Simulation summary

Task: estimate the r²SCAN result for CrNiSi2 [No. 164].
Answer: largest atomic moment 1.30 μB, magnetisation 0.00 T, size of the spin polarisation at Fermi level 0.00 % and lead of parallel spins over the best other order -35 meV per magnetic atom

Q: What does r2SCAN+U+rVV10 give for CrTiF8 [No. 88] (remark: the magnetic order is undecided)?
A: The largest atomic moment is 1.55 μB, the magnetisation is 0.00 T and the lead of parallel spins over the best other order is 0.0 meV per magnetic atom.

Task: estimate the r²SCAN result for Sr7Tc9O27 [No. 162].
Answer: largest atomic moment 1.26 μB, magnetisation 0.00 T and size of the spin polarisation at Fermi level 0.00 %

Q: What does r²SCAN give for Ni2AlO4 [No. 212]?
A: The largest atomic moment is 1.52 μB, the magnetisation is 0.53 T and the lead of parallel spins over the best other order is 6 meV per magnetic atom.

Task: estimate the r2SCAN+rVV10 result for Sr2Zn4Mn2As2Te5 [No. 119].
Answer: largest atomic moment 3.93 μB, magnetisation 0.00 T and lead of parallel spins over the best other order -449 meV per magnetic atom

Task: estimate the r2SCAN+rVV10 result for LaVS4 [No. 14].
Answer: largest atomic moment 1.60 μB, magnetisation 0.00 T and lead of parallel spins over the best other order -9 meV per magnetic atom

Task: estimate the r²SCAN result for Y8Si [C2/m].
Answer: largest atomic moment 0.33 μB

Task: estimate the r²SCAN result for CaZn2CoTe4 [No. 31].
Answer: largest atomic moment 2.29 μB, magnetisation 0.00 T and lead of parallel spins over the best other order -151 meV per magnetic atom

Task: estimate the r²SCAN result for CuRh(SO4)2 [No. 12].
Answer: largest atomic moment 0.30 μB, magnetisation 0.00 T and size of the spin polarisation at Fermi level 100 %

Q: What does r²SCAN give for SrTi3Au5 [No. 51]?
A: The largest atomic moment is 0.91 μB, the magnetisation is 0.00 T, the size of the spin polarisation at Fermi level is 0.00 % and the lead of parallel spins over the best other order is -7 meV per magnetic atom.

Task: estimate the r²SCAN result for hexagonal MnAs.
Answer: largest atomic moment 3.73 μB, magnetisation 1.23 T, size of the spin polarisation at Fermi level 7 % and lead of parallel spins over the best other order 75 meV per magnetic atom
In experiments on it, the ordered moment is 3.3 μB (for Mn, 4 K, neutron diffraction) and the saturation magnetisation is 0.842 T (hexagonal).

Task: estimate the r²SCAN result for MnFeSn [No. 63].
Answer: largest atomic moment 3.69 μB, magnetisation 0.00 T, size of the spin polarisation at Fermi level 0.00 % and lead of parallel spins over the best other order -8.1 meV per magnetic atom

Task: estimate the r²SCAN result for LiMnSi2B12 [No. 62].
Answer: largest atomic moment 3.61 μB, magnetisation 0.33 T, size of the spin polarisation at Fermi level 82 % and lead of parallel spins over the best other order 38 meV per magnetic atom

Task: estimate the r2SCAN+U result for BeMnO2 [No. 92].
Answer: largest atomic moment 4.00 μB, magnetisation 0.00 T and lead of parallel spins over the best other order -140 meV per magnetic atom

Task: estimate the r²SCAN result for CrV2O7 [No. 119] (remark: the magnetic order is undecided).
Answer: largest atomic moment 1.70 μB, magnetisation 0.21 T, size of the spin polarisation at Fermi level 95 % and lead of parallel spins over the best other order 1 meV per magnetic atom

Q: What does r²SCAN give for Co2FeAl [No. 225]?
A: The largest atomic moment is 2.93 μB, the magnetisation is 1.29 T and the size of the spin polarisation at Fermi level is 64 %.
Experiment gives it a saturation magnetisation of 1.23 T (bulk). Experiment gives CoFe0.5Al0.5 (Pm-3m) an ordered moment of 2.68 μB (film, 10 nm, for Fe, 300 K, XMCD sum rules).

Q: What does r²SCAN give for BaMnTaN3 [No. 107]?
A: The largest atomic moment is 2.31 μB, the magnetisation is 0.00 T and the lead of parallel spins over the best other order is -167 meV per magnetic atom.

Task: estimate the r2SCAN+rVV10 result for LiFeSe2 [No. 33].
Answer: largest atomic moment 3.49 μB, magnetisation 0.00 T and lead of parallel spins over the best other order -451 meV per magnetic atom

Task: estimate the r2SCAN+U result for Li2MnC2O7F [No. 2].
Answer: largest atomic moment 2.60 μB, magnetisation 0.00 T and lead of parallel spins over the best other order -16.8 meV per magnetic atom

Q: What does r²SCAN give for Ir2FeAl [No. 225]?
A: The largest atomic moment is 3.42 μB, the magnetisation is 0.98 T, the size of the spin polarisation at Fermi level is 72 % and the lead of parallel spins over the best other order is 91.1 meV per magnetic atom.

Task: estimate the r2SCAN+rVV10 result for Fe2Ga2Te5 [P2].
Answer: largest atomic moment 3.19 μB, magnetisation 0.00 T and lead of parallel spins over the best other order -173 meV per magnetic atom

Q: What does r²SCAN give for NbFe4Si2 [P42/mnm]?
A: The largest atomic moment is 2.40 μB, the magnetisation is 1.20 T, the size of the spin polarisation at Fermi level is 8 % and the lead of parallel spins over the best other order is 35 meV per magnetic atom.

Q: What does r²SCAN give for OsNbO4 [No. 30]?
A: The largest atomic moment is 0.34 μB, the magnetisation is 0.00 T and the lead of parallel spins over the best other order is -33.1 meV per magnetic atom.

Task: estimate the r²SCAN result for BaAu2NbS4 [No. 2].
Answer: largest atomic moment 0.31 μB, magnetisation 0.00 T and lead of parallel spins over the best other order -27 meV per magnetic atom

Q: What does r²SCAN give for TiWSn2 [No. 2] (remark: the magnetic order is undecided)?
A: The largest atomic moment is 0.12 μB, the magnetisation is 0.01 T and the size of the spin polarisation at Fermi level is 5 %.

Task: estimate the r²SCAN result for CaCdVO3Te [No. 1].
Answer: largest atomic moment 0.85 μB, magnetisation 0.00 T and lead of parallel spins over the best other order -3 meV per magnetic atom

Task: estimate the r2SCAN+rVV10 result for LiGdHfO4 [Pnnm] (remark: the magnetic order is undecided).
Answer: largest atomic moment 6.84 μB, magnetisation 0.00 T and lead of parallel spins over the best other order 0.0 meV per magnetic atom

Task: estimate the r²SCAN result for MnFe5B3 [Fmmm].
Answer: largest atomic moment 2.62 μB, magnetisation 2.00 T, size of the spin polarisation at Fermi level 30 % and lead of parallel spins over the best other order 64 meV per magnetic atom

Task: estimate the r²SCAN result for Ta3Fe2Si [No. 2].
Answer: largest atomic moment 2.39 μB, magnetisation 0.00 T, size of the spin polarisation at Fermi level 0.00 % and lead of parallel spins over the best other order -33 meV per magnetic atom

Q: What does r2SCAN+U give for TiGeO2 [No. 51] (remark: the magnetic order is undecided)?
A: The largest atomic moment is 0.17 μB, the magnetisation is 0.00 T, the size of the spin polarisation at Fermi level is 0.00 % and the lead of parallel spins over the best other order is 0.0 meV per magnetic atom.

Q: What does r2SCAN+rVV10 give for MoMn7As6 [No. 8]?
A: The largest atomic moment is 3.87 μB, the magnetisation is 0.54 T, the size of the spin polarisation at Fermi level is 0.00 % and the lead of parallel spins over the best other order is -59.5 meV per magnetic atom.

Q: What does r²SCAN give for SrHf2CoP4 [Cmcm]?
A: The largest atomic moment is 1.35 μB, the magnetisation is 0.00 T, the size of the spin polarisation at Fermi level is 0.00 % and the lead of parallel spins over the best other order is -44 meV per magnetic atom.